Formula, Symmetry, Case, Theory, Remark, Result, measured
AsBiGaIn, Pmm2, -, DFT (PBEsol), doubtful: it includes the strain energy of another functional's geometry, formation energy 0.0 eV per atom, -
CoRuSi2, P4/mmm, -, DFT (PBE), -, computed band gap 0.0 eV, -
rhombohedral double perovskite Ba2BiO6Ta, -, +2% biaxial strain parallel to (0001), DFT (PBEsol), -, volume 16 Å³ per atom, -
C2SiZr, P6_3mc, -, DFT (PBE), -, elastic constant C13 114.8 GPa; elastic constant C33 250.9 GPa; elastic constant C44 20.54 GPa, -
SrGa2 (strontium digallide), P6/mmm, -, r2SCAN meta-GGA, -, volume 26 Å³ per atom, -
MnPt, P4/mmm, -, PET-OMat-S (machine-learned potential), doubtful: it relaxed to a cell whose proportions differ from the given one's by over 8%, volume 15 Å³ per atom, volume 13.79 Å³/atom (diffraction)
cubic perovskite barium titanate, -, under uniaxial strain of +4.5% in the [001] direction, WC, -, computed band gap 1.6 eV, "unstrained BaTiO3 (Pm-3m): band gap 3.41 eV (thermal gap from high-temperature equilibrium conductivity (above 600 C), conductivity minimum vs PO2)"
pyrochlore Mn2O7Y2, -, ferromagnetic (001) planes stacked antiferromagnetically, DFT (PBEsol), -, volume 11 Å³ per atom, Mn2O7Y2 (Fd-3m): volume 11.03 Å³/atom (diffraction)
Co4F3Li3O4, I4/mmm, +2% biaxial strain parallel to (001), DFT (PBE), -, "density of states within about 0.4 eV of the Fermi level 0.683 states/eV per atom; spin polarisation near the Fermi level -80.24 %; largest spin moment on one atom 2.603 μB; energy relative to the unstrained cell 3.514 meV/atom; mean in-plane stress, positive in tension 3.396 GPa", -
HfO6SnZn2, R3, external pressure of 4 GPa, DFT (PBEsol), -, lowest optical phonon at the zone centre (negative if imaginary) 93.35 cm⁻¹; mean electronic relative permittivity 4.637; long-wavelength refractive index (mean over directions) 2.153; birefringence (extraordinary less ordinary index) -0.040, -
C15 MgZn2, -, "(001)-plane biaxial strain: -3%, cell clamped out of plane", DFT (PBE), doubtful, energy relative to the unstrained cell 19.04 meV/atom, -
HfS6Zr2, Immm, -, DFT (PBEsol), -, volume 20 Å³ per atom, -
ZrS2 (zirconium disulfide), P2_1/c, -2.4% biaxial strain parallel to (001), DFT (PBEsol), -, "hole mass (harmonic mean over directions) 0.411 m_e; energy relative to the unstrained cell 10.07 meV/atom; mean in-plane stress, positive in tension -3.319 GPa", -
CsH2O4Sb, P2_1, -, PBE+D3(BJ), -, formation energy -1.2 eV per atom, -
O6PbSc2Sr, P4/mmm, -, DFT (PBEsol), -, density 5.837 g/cm³; mean distance to the nearest neighbour 2.208 Å; lattice constant a 4.086 Å; lattice constant c 8.193 Å; mean distance from the Pb site to its 12 nearest neighbours 2.932 Å, -
CuPt-ordered GaP0.5As0.5, R3m, -, DFT (PBEsol), -, lattice constant a 3.922 Å; lattice constant c 19.22 Å; density 4.772 g/cm³; mean distance to the nearest neighbour 2.379 Å; shortest distance from As to its first shell of neighbours 2.420 Å; longest distance from As to its first shell of neighbours 2.447 Å, -